formula	symmetry	system	observed	theory	result
intermetallic Nb2Ag	I4/mcm	-	-	r2SCAN meta-GGA	volume 18.2 Å³/atom
manganese sulfide MnS2	R-3m	-	-	DFT-LDA	net moment 0.94 μB/atom
Cu3Au-type TiPt3	-	-	volume 14.80 Å³/atom (diffraction)	MS-PBEl	volume 14.8 Å³/atom
intermetallic Cr2Co	Fd-3m	-1.5% (111) biaxial strain, out-of-plane dimension fixed	-	DFT (PBEsol)	lowest optical phonon at the zone centre (negative if imaginary) 142.1 cm⁻¹